Simulation summary

Compound, Symmetry, Case, expt., Method, Remark, Result
Sn2TiO4, P42/mbc, -, "optical gap 1.5 eV (roughly, the onset of the photovoltage, at an unstated temperature, by surface photovoltage spectroscopy, on a powder)", ωB97X, -, calculated largest gap near E_F 6.644 eV; calculated electronic gap between occupied and empty levels 6.644 eV
Zn3S2Se, Cmc21, "(1 1 0) surface, 3.8 Å thick", -, HSE12s, -, E_vac − E_CBM 2.79 eV
Sr2Zn4GeSi3, P-4m2, "substitutional In on the Si site (4-fold site), sublattice concentration 1/12", -, DFT-r2SCAN, -, lattice parameter along the a axis 4.316 Å; c-axis length 10.55 Å; average distance from the impurity site to the 4 nearest atoms 2.709 Å; ΔV/V (per-atom volumes) 1.356 %
Sn5S8Se2, C2/m, -, -, rVV10, -, lowest Γ-point phonon frequency excluding acoustic modes (imaginary reported as negative) 36.49 cm^-1
WCrB, Immm, "(1 0 0) surface, 4.6 Å thick", -, PET-OMat-S (machine-learned potential), -, γ_surf 3.87 J m⁻²
La4AgGa, P4/mcc, -, -, DFT-r2SCAN, -, average DOS within approximately ±0.4 eV of the Fermi level 1.216 states/eV per atom
TaWS2Se2, Cm, -, -, HSE06+D3(BJ), -, average DOS within approximately ±0.2 eV of the Fermi level 0.310 states/eV per atom
La2Pt3AgSi4, P-4m2, -, -, HSEsol, -, average DOS within approximately ±0.4 eV of the Fermi level 0.338 states/eV per atom
Ti3NbZn8, P3m1, -, -, DFT-PBEsol, -, average DOS within approximately ±0.4 eV of the Fermi level 0.791 states/eV per atom; degree of spin polarisation around E_F -11.66 %; highest spin moment of any atom 1.031 Bohr magnetons
ScAuAg, I4mm, "(1 1 0) surface, 5.0 Å thick", -, r2SCAN+SOC, -, average DOS within approximately ±0.2 eV of the Fermi level 0.789 states/eV per atom
Ba2Ga2Al2Se5S3, P1, -, -, DFT-r2SCAN, -, aggregate shear-wave velocity V_S 2.109 km/s; elastic-constant Debye temperature T_D 229.7 K
Hf3N4, C2/m, "(0 0 1) surface, 5.4 Å thick", "bulk Hf3N4 (cubic (c-Hf3N4), I-43d): band gap 1.8 eV", DFT-PBEsol, -, calculated energy gap 1.75 eV
VZn7, Fm-3m, "neutral Zn-on-vanadium antisite defect, cell size N_atoms = 32", -, r2SCAN+D3(BJ)-ATM, -, average DOS within approximately ±0.4 eV of the Fermi level 0.375 states/eV per atom; degree of spin polarisation around E_F 5.34 %; highest spin moment of any atom 1.569 Bohr magnetons
Pt2CuAl, Pmmm, -, -, r2SCAN+SOC, -, average DOS within approximately ±0.4 eV of the Fermi level 0.241 states/eV per atom
Ag2Cr2SiS6, C2/m, "(0 1 0) surface, 10.2 Å thick", -, DFT-HSE06, not the ground state, E_vac − E_CBM 4.23 eV
TaAu5, Amm2, "(010) surface, 8.4 Å film", -, DFT-r2SCAN, "doubtful: the cells may differ in a second way, such as a distortion that only some of them made, so their differences needn't come from the stated change", γ_surf 1.08 J m⁻²
Au3Ag2, P4/m, -, -, r2SCAN+SOC, -, average DOS within approximately ±0.4 eV of the Fermi level 0.249 states/eV per atom
Mg3Ir2Ag, P4/mmm, "(1 1 0) surface, 11.2 Å thick", -, r2SCAN+rVV10, doubtful, average DOS within approximately ±0.2 eV of the Fermi level 0.370 states/eV per atom
Ge4SSe3, Pm, "neutral Se interstitial, 32-atom cell, from the pure elements", -, optB88-vdW, doubtful: it includes the strain energy of another functional's geometry, energy of formation 1.55 eV
Hf8FeCoZn2, I4/mmm, -, -, GAM, -, average DOS within approximately ±0.4 eV of the Fermi level 0.918 states/eV per atom; degree of spin polarisation around E_F -19.42 %; highest spin moment of any atom 1.333 Bohr magnetons
PtNi3Si2, P4mm, -, -, DFT (LDA), -, average DOS within approximately ±0.4 eV of the Fermi level 0.248 states/eV per atom
Ba2In2O5, C2/m, "(0 0 1) surface, 5.9 Å thick", "Ba2In2O5 (Ima2): optical gap 2.94 eV (at an unstated temperature, by diffuse reflectance spectroscopy, on a polycrystal)", HISS, -, calculated energy gap 3.31 eV
Nb2MoAl3N6, P3m1, "neutral interstitial H, 48-atom supercell, referenced to the pure elements", -, r2SCAN+rVV10, "doubtful: the cells may differ in a second way, such as a distortion that only some of them made, so their differences needn't come from the stated change", energy of formation -0.85 eV
B4PAs2Sb, R3m, "(11-20) surface, 8.5 Å thick", -, r2SCAN+rVV10, -, E_vac − E_CBM 4.73 eV
Al2Cu, P21/m, -, -, DFT-HSE06, -, average DOS within approximately ±0.2 eV of the Fermi level 0.267 states/eV per atom
MgLaCuAsP, Cm, -, -, vdW-DF2, doubtful: it includes the strain energy of another functional's geometry, mixing energy relative to MgLaCuP2 and MgLaCuAs2 in the P3m1 structure 6.894 meV per atom
Mg5HfAu6, C2/m, "(1 0 0) surface, 7.0 Å thick", -, DFT-r2SCAN, -, avg. NN distance r_NN 2.806 Å; z_max − z_min of the slab's atomic positions 4.740 Å; shortest nearest-neighbor distance 2.755 Å
LaFeF6, Fm-3m, -, -, DFT-r2SCAN, -, highest spin moment of any atom 4.198 Bohr magnetons
MoNi3, P63/mmc, "(10-10) surface, 13.0 Å film", -, DFT (LDA), -, electron work function 4.92 eV
BaSnTi2O6, P4mm, "substitutional N on the O site (site 4 of 4), sublattice concentration 1/24", -, DFT-PBEsol, -, lattice parameter along the a axis 3.838 Å; c-axis length 8.778 Å; mean separation between the doped site and its nearest neighbour (NN) 1.837 Å; ΔV/V (per-atom volumes) 1.611 %
Sr2CuP2O8, C2/m, "neutral O vacancy defect (site 1 of 3), cell size N_atoms = 26", -, PBEsol+DMFT, not the ground state, largest persistent d-electron local moment in the paramagnet 0.871 Bohr magnetons; maximum short-time (τ = 0) d-shell moment 0.947 Bohr magnetons
Ca6AuZn5, Cmmm, "(0 1 0) surface, 15.3 Å thick", -, DFT-HSE06, doubtful: it includes the strain energy of another functional's geometry, γ_surf 0.70 J m⁻²